Simulation summary

Formula, Space group, System, Method, Remark, Result, expt.
trigonal Pb2MgS2Se, P3m1, -, DFT (PBEsol), -, mean atomic volume 30 Å^3/atom, -
monoclinic PtCo2Fe, Cm, -, DFT (PBE), -, magnetization M 1.6 Bohr magnetons per atom, -
Cd2Zn3S3Se2, R3m, +0.8% biaxial strain in the (0001) plane, WC, -, directionally averaged hole effective mass (harmonic mean) 0.331 m₀, -
rhombohedral ZnCs2SeSO6, R-3m, +0.5% biaxial strain in the (0001) plane, DFT (PBEsol), -, out-of-plane strain normal to (0001) -0.599 %, -
tetragonal ThGeSe, I4/mmm, -, DFT (PBEsol), -, B0 99 GPa, -
orthorhombic NiGe, -, -, DFT (PBE), -, lattice constant a 5.394 Å; b-axis lattice constant 3.477 Å; lattice parameter c 5.840 Å; density ρ 7.963 g/cm^3; average nearest-neighbor distance ⟨dNN⟩ 2.353 Å; minimum first-shell coordination distance d_min of Ge 2.353 Å, "a = 5.381, b = 3.428, c = 5.811 Å (diffraction, on the paper's own axes)"
tetragonal Zr2CaBaO6, P4/mmm, -, DFT (r2SCAN), -, mean atomic volume 14 Å^3/atom, -
CaIn2Si2, P4mm, -, PBE+D4, without LO-TO splitting, highest-frequency Γ mode without LO–TO splitting 332 cm⁻¹, -
Cs2ClBr, Fm-3m, -, DFT (PBEsol), without LO-TO splitting, highest-frequency Γ mode without LO–TO splitting 95 cm⁻¹, -
t-HfO2, -, "+1.5% biaxial strain in the (001) plane, other dimensions held", HSE06@PBE, -, computed minimum direct band gap 6.435 eV, "unstrained HfO2 (monoclinic, P21/c): smallest direct gap = 5.61 eV (powder, 300 K, diffuse reflectance)"
orthorhombic AlB3N2P2, Pmm2, -, r2SCAN+rVV10, -, mean atomic volume 13 Å^3/atom, -
D023 Al3Zr, -, at 5 GPa, DFT-LDA, -, electronic DOS in a window of about ±0.2 eV centered on the Fermi energy 0.255 states/eV per atom, -
orthorhombic Pt3Ti3Ge2Si, C222, -, DFT (r2SCAN), doubtful: it includes the strain energy of another functional's geometry, E − E(I-4m2 ordering) -0.736 meV atom⁻¹, -
Ge2Sc2Te5, R3m, at 1 GPa, rev-vdW-DF2, -, lattice constant a 4.056 Å; lattice parameter c 52.96 Å; density ρ 5.765 g/cm^3; average nearest-neighbor distance ⟨dNN⟩ 2.831 Å; minimum first-shell coordination distance d_min of Te 2.774 Å; longest Te–X distance (X = first-shell neighbor) 3.000 Å, -
trigonal SnGeS4, P-3m1, -, rev-vdW-DF2, -, directionally averaged hole effective mass (harmonic mean) 0.922 m₀, -
trigonal ZnCd2S2Se, P3m1, -, DFT (PBE), -, shear modulus (VRH average) 19.19 GPa; VRH-averaged elastic modulus E 51.39 GPa; stiffness matrix element C11 80.34 GPa; stiffness matrix element C12 37.98 GPa; stiffness matrix element C13 36.28 GPa, -
tetragonal Ti2PbSrO6, I-42m, +3% biaxial strain in the (001) plane, DFT (PBEsol), -, strain energy 19.78 meV atom⁻¹; mean in-plane stress (negative in compression) 8.918 GPa, -
monoclinic W2VNb, Cm, -, DFT (r2SCAN), doubtful: it includes the strain energy of another functional's geometry, "E_rel (reference: P2/m ordering, 50% unlike pairs) -1.874 meV atom⁻¹", -
orthorhombic MnLi2Cl4, Fmmm, -1.5% biaxial strain in the (001) plane, DFT (PBE), -, longest Li–X distance (X = first-shell neighbor) 2.661 Å; out-of-plane strain normal to (001) 1.587 %, -
wurtzite GaN, -, -1.5% biaxial strain in the (0001) plane, DFT (PBE), without LO-TO splitting, highest-frequency Γ mode without LO–TO splitting 669 cm⁻¹, "unstrained GaN (P63mc): highest zone-centre phonon = 692 cm⁻¹ (300 K, inelastic x-ray scattering)"
alpha-AgF2, -, -, PBE+D3(BJ), -, formation enthalpy -1.1 eV atom⁻¹, "formation enthalpy = -360.1 kJ/mol (at 298 K, from a thermochemical table)"
α-CdSO4, Pmn21, +1.5% biaxial strain in the (001) plane, DFT (PBE), without LO-TO splitting, highest-frequency Γ mode without LO–TO splitting 1085 cm⁻¹, -
CuGaSi, F-43m, -, DFT (PBE), -, lowest ω_opt(Γ) (< 0 if imaginary) 107.4 cm⁻¹, -
trigonal AlGaBN3, P3m1, at 4.5 GPa, HSE06@PBE, -, computed energy gap 4.7 eV, -
In2GaAlN4, P-42m, -, DFT (PBE), -, mean atomic volume 13 Å^3/atom, -
TiVGe4, F222, +1% uniaxial strain along [010], DFT (r2SCAN), -, lattice constant a 4.921 Å; b-axis lattice constant 8.592 Å; lattice parameter c 8.647 Å; density ρ 7.072 g/cm^3; average nearest-neighbor distance ⟨dNN⟩ 2.586 Å; minimum first-shell coordination distance d_min of V 2.593 Å, -
tetragonal Bi2O2Se, I4/mmm, -2.4% uniaxial strain along [001], PBE+D3(BJ), -, strain energy 3.900 meV atom⁻¹; uniaxial tensile stress (negative in compression) -2.680 GPa, -
alpha-Ta2C, P-3m1, +1.2% biaxial strain in the (0001) plane, DFT-LDA, -, mean atomic volume 14 Å^3/atom, "unstrained Ta2C (P-3m1): volume = 13.77 Å³/atom (293 K, diffraction)"
trigonal InSc2N3, P-3m1, -, DFT (PBE), doubtful: it includes the strain energy of another functional's geometry, formation enthalpy -1.1 eV atom⁻¹, -
tetragonal FeAl3Co4, P4/mmm, +3% biaxial strain in the (100) plane, PW91, -, computed energy gap 0.0 eV, -
tetragonal AlScN2, P4/mmm, -, GW (G0W0@PBE), -, computed energy gap 1.8 eV, -
Li4NH, I41/a, +2% biaxial strain in the (100) plane, DFT (PBEsol), -, mean atomic volume 10 Å^3/atom, "unstrained Li4NH (I41/a): volume = 9.79 Å³/atom (293 K, diffraction)"